Simulation summary

PBE+D3(BJ) predicts that Cd2AsPTe6 (No. 8) (+1.5% uniaxial deformation along [010]) (remark: doubtful: the gap is so narrow that the bands may be crossed or inverted) has a computed smallest direct gap of 0.258 eV.

GW (G0W0 from LDA) predicts that zinc blende beryllium selenide has a computed smallest direct gap of 5.600 eV. When it is measured, the smallest direct gap is 5.5 eV (zincblende, direct gap at zone centre).

hybrid DFT (HSE06) predicts that LaAlNb2O8 (Cm) has a computed smallest direct gap of 4.619 eV.

DFT-LDA gives BiNbI8 (No. 12) a computed smallest direct gap of 0.356 eV.

HSE06@PBE predicts that LuH3O3 (No. 173) (+3% (11-20) biaxial strain) has a computed smallest direct gap of 5.642 eV.

PBE0@PBE predicts that GeSiO4 (No. 65) (+1.5% (001) biaxial strain) has a computed smallest direct gap of 5.608 eV.

HSE06@PBE gives WMoO6 (No. 6) (sheared by +2.25% between the [100] and [010] axes) a computed smallest direct gap of 3.892 eV.

DFT (PBEsol) gives Cu2GaAlO4 (No. 164) (-0.5% uniaxial deformation along [11-20]) a computed smallest direct gap of 2.119 eV.

HSE06@PBE gives NaAg2SbTe4 (No. 121) a computed smallest direct gap of 0.848 eV.

GW (G0W0 from PBE) gives In3GaTe4 (No. 156) a computed smallest direct gap of 0.761 eV.

GW (G0W0 from PBE) predicts that ScHO2 (No. 166) has a computed smallest direct gap of 6.819 eV.

HSE06@PBE predicts that In3GaSe2S2 (No. 156) (-4.5% (0001) biaxial strain) has a computed smallest direct gap of 1.894 eV.

SCAN predicts that PbAl2ZrO6 (No. 123) has a computed smallest direct gap of 3.069 eV.

hybrid DFT (HSE06) gives MgCdGa4O8 (No. 216) a computed smallest direct gap of 3.996 eV.

hybrid DFT (HSE06) predicts that cobalt(II) fluoride (No. 136) has a computed smallest direct gap of 5.060 eV and a largest spin moment on one atom of 2.773 μB. When it is measured, the ordered moment is 2.57 μB (for Co, at a low temperature).

DFT (PBEsol) gives SrBa2F6 (No. 164) (sheared by +3.38% between the [0001] and [11-20] axes) a computed smallest direct gap of 6.734 eV.

DFT (PBEsol) gives Ba2SnTiO6 (No. 25) a computed smallest direct gap of 2.586 eV.

GW (G0W0 from PBEsol) predicts that NaLi7O4 (No. 215) has a computed smallest direct gap of 6.729 eV.

GW (G0W0 from PBE) predicts that Janus SnSSe (P3m1) has a computed smallest direct gap of 1.836 eV.

DFT (PBE) gives Ga6AsN5 (No. 157) a computed smallest direct gap of 0.824 eV.

HSE06@PBE predicts that Ba2AlTaO6 (Fm-3m) has a computed smallest direct gap of 5.479 eV.

HSE06@PBE gives GeSSe (No. 1) a computed smallest direct gap of 2.852 eV.

hybrid DFT (HSE06) predicts that NaCsClI (No. 123) has a computed smallest direct gap of 4.468 eV.

DFT (PBE) predicts that PbBaZr2O6 (No. 123) (-1% uniaxial deformation along [100]) has a computed smallest direct gap of 3.463 eV.

HSE06@PBE gives GeSi5N8 (Pm) (+2.25% biaxial strain in the (001) plane) a computed smallest direct gap of 5.490 eV.

DFT (PBE) gives an isolated sheet of CdTeMoO6 (+1% in-plane biaxial strain) a computed smallest direct gap of 3.287 eV.

HSE06@PBE gives In2GaAlO6 (No. 146) (at 8 GPa) a computed smallest direct gap of 4.248 eV.

PBE0@PBE predicts that rock salt silver chloride (No. 225) (+3% uniaxial deformation along [001]) has a computed smallest direct gap of 4.916 eV. As measured, unstrained AgCl (Fm-3m) has a smallest direct gap of 5.15 eV (single crystal, direct transition at zone centre).

DFT-LDA gives Mg2CdZnO4 (No. 123) (remark: doubtful: the gap is so narrow that the bands may be crossed or inverted) a computed smallest direct gap of 1.966 eV.

DFT-LDA predicts that LaTaO4 (P-4m2) (on the lattice of YTaO4) has a computed smallest direct gap of 1.515 eV.

DFT (r2SCAN) predicts that Ti2SnSiO8 (Pmmm) has a computed smallest direct gap of 1.731 eV.

HSE06@PBE predicts that lanthanum lutetium oxide (No. 167) (at 4 GPa) has a computed smallest direct gap of 6.334 eV. As measured, LaLuO3 (Pnma) has an optical gap of 5.6 eV (at an unstated temperature, on a single crystal).